Calculated properties

Formula; Symmetry; Case; Method; Remark; Result; experiment
trigonal NbSi2 (niobium disilicide); P3212, #153; V_{Si}^{0} center, 27-atom supercell; DFT (PBE); -; "mean outward displacement of first-shell atoms from the defect site -0.025 Å; largest host-atom relaxation distance 0.096 Å"; -
orthorhombic InGaAsSb; Pmm2, #25; -; DFT-LDA; -; calculated occupied-unoccupied gap 0.000 eV; -
orthorhombic CsCuCl2Br (1 0 0) surface; Cmcm, #63; slab thickness = 7.2 Å; DFT (PBEsol); -; electron affinity (EA) 5.2 eV; -
BiSb3Te6; -; neutral Sb vacancy (site 3 of 3) in a sheet, 20-atom cell; PBE+D3; doubtful; WF 5.0 eV; -
trigonal GaAlPSb (11-20) surface; P3m1, #156; slab thickness = 8.3 Å; revPBE; -; E_vac − E_VBM 5.0 eV; -
trigonal Ag3In (10-10) surface; P-3m1, #164; slab thickness = 10.4 Å; DFT (PBEsol); -; WF 4.2 eV; -
cubic perovskite rubidium trifluorozincate; -; -; DFT (PBE); -; atomic volume 15 Å3/atom; RbZnF3 (P63/mmc): volume 14.50 Å³/atom (diffraction)
orthorhombic ZrGeSi (0 1 0) surface; Fdd2, #43; slab thickness = 4.6 Å; optB88-vdW; doubtful: it includes the strain energy of another functional's geometry; surface energy σ 1.6 J/m2; -
orthorhombic Sn3GeO8; C222, #21; -; revPBE+D3(BJ); -; atomic volume 13 Å3/atom; -
orthorhombic PbGeSSe; Pmn21, #31; -; DFT (PBEsol); -; atomic volume 24 Å3/atom; -
SnSi3O8; Immm; -; r2SCAN meta-GGA; -; E_f -2.5 eV/atom; -
monoclinic W4Mo; C2/m, #12; -; DFT (PBE); -; minimum distance between any two atoms 2.752 Å; -